Calculated properties

| crystal | space group | case | functional | energy of formation [eV/atom] | experiment |
|---|---|---|---|---|---|
| CaCrF6 | R-3 | - | r2SCAN+U | -3.27 | - |
| orthorhombic Th5Si6 | Cmmm | - | r2SCAN | -0.69 | - |
| trigonal AlZnAg | P3m1 | - | r2SCAN | 0.00 | - |
| Tl4GeS4 | Cc | - | r2SCAN | -0.51 | - |
| orthorhombic CdBi2O5 | Pbca | - | r2SCAN | -1.14 | - |
| monoclinic Fe7Li4O12 | C2/m | - | r2SCAN+U | -1.80 | - |
| cubic Mn5CuS8 | F-43m | - | r2SCAN | -0.86 | - |
| orthorhombic Be2CdSe3 | Fdd2 | - | r2SCAN+rVV10 | -0.82 | - |
| CuV2O6 | P-1 | - | r2SCAN | -2.12 | - |
| hexagonal Al3Dy | P63/mmc | - | r2SCAN | -0.47 | - |
| hexagonal MnK6Te4 | P63mc | - | r2SCAN | -1.18 | - |
| thortveitite-type Cd2As2O7 | - | - | r2SCAN | -1.42 | - |
| orthorhombic FeMg2O4 | Cmmm | - | r2SCAN+U | -2.30 | - |
| tetragonal ordered MgSn0.5Ge0.5N2 | I-42m | - | r2SCAN | -0.56 | - |
| TiPd2Al3 | P4/mmm | - | r2SCAN | -0.75 | - |
| trigonal In2Au2Mg | P-3m1 | - | r2SCAN | -0.38 | - |
| orthorhombic HfCuKS3 | Cmcm | - | r2SCAN | -1.48 | - |
| double perovskite MoMnBa2O6 | - | - | r2SCAN+U | -2.66 | - |
| tetragonal Ru5WSi4 | P4/mmm | - | r2SCAN | -0.54 | - |
| cubic Bi4Au3Pr3 | I-43d | - | r2SCAN | -0.87 | - |
| monoclinic C9H11O2N3S | Cc | - | r2SCAN+D4 | -0.18 | - |
| orthorhombic CoMn2 | Imma | - | r2SCAN | -0.11 | - |
| monoclinic Mg2Al2SiO9H4 | P21 | - | r2SCAN+rVV10 | -2.55 | - |
| Heusler Co2MnSi | Fm-3m | - | r2SCAN | -0.49 | formation enthalpy -169 kJ/mol, or -0.439 eV per atom (at 298 K, by direct synthesis calorimetry) |
| Ba2La4CuPtO10 | Cmmm | - | r2SCAN+U+rVV10 | -2.98 | - |
| orthorhombic AlRb2H5 | Pnma | - | r2SCAN | -0.30 | - |
| body-centered orthorhombic BeH2 | - | spin-restricted | r2SCAN+rVV10 | -0.10 | BeH2 (amorphous): formation enthalpy -19 kJ/mol |
| monoclinic Li2SnO6H6 | P21/c | - | r2SCAN | -1.48 | - |
| orthorhombic InCd2AgS4 | Pmn21 | - | r2SCAN+rVV10 | -0.67 | - |
| trigonal Ba3Si6O12N2 | P-3 | - | r2SCAN+rVV10 | -2.98 | - |
| PtCrO4 | I41md | - | r2SCAN+U | -1.41 | - |
| cubic AlGdF6 | Fm-3m | - | r2SCAN | -4.09 | - |